DFT results

With r²SCAN, we obtain for a Cd-for-Nb substitution in ferroelectric lithium niobate (R3c) (1 out of 8) a net spin moment of the cell of 3 μB and a largest spin moment on one atom of 0.752 μB. Calculations on CoRh4 (R-3m) with PBEsol+DMFT yield a largest lasting moment of a d shell in the paramagnet of 1.033 μB, a largest instantaneous moment of a d shell of 1.766 μB and a mass enhancement of the quasiparticles of 1.730. Calculations on Ni2Pd2ScY11 (P1) (dopants close together) with r²SCAN yield an interaction energy of the pair (negative for attraction) of -0.072 eV. With r2SCAN+rVV10+SOC, we obtain for neutral Pt on the vanadium site in Hf2PtV3 (R-3m) (24-atom supercell) a density of states within about 0.4 eV of the Fermi level of 0.838 states/eV per atom. With GGA-PBEsol, we obtain for a Se-for-S substitution (site 1 of 3) in Rb2S3Si (C2/m) (4.17% Se substitution) a calculated widest gap near the Fermi level of 2.645 eV and a calculated gap between filled and empty levels of 2.645 eV. With HSE, we obtain for a Ni2Pd13(1 0 0) slab (P-1) (9.3 Å slab) a calculated band gap of 0.00 eV. Calculations on a neutral missing As atom in AsBa2 (Fm-3m) (As-rich limit, 24-atom supercell) with GGA-PBEsol yield a formation energy of 3.52 eV. With r2SCAN+D3(BJ)-ATM, we obtain for a NbSn2(0 0 1) slab (I4/mmm) (13.9 Å slab) a density of states within about 0.2 eV of the Fermi level of 0.504 states/eV per atom. With r²SCAN, we obtain for a neutral missing Co atom (6-fold site) in Co5Se8 (I-4m2) (26-atom supercell) a density of states within about 0.4 eV of the Fermi level of 0.534 states/eV per atom. Calculations on a (101)-oriented slab of Mo2Ti3Zn (~9 Å slab cut parallel to {310} of the cubic parent structure, with V occupying the outermost Ti sites) with r²SCAN yield a density of states within about 0.2 eV of the Fermi level of 1.015 states/eV per atom. Calculations on a chalcopyrite zinc germanium nitride(1 1 0) slab (4.8 Å slab) with HSEsol yield a calculated band gap of 2.54 eV. Measurements on bulk ZnGeN2 (Pna21) find a band gap of 3.2 eV (powder, diffuse reflectance at room temperature). With WC, we obtain for a PtRu(1 1 0) slab (P4/nmm) (7.6 Å slab) a work function of 5.16 eV.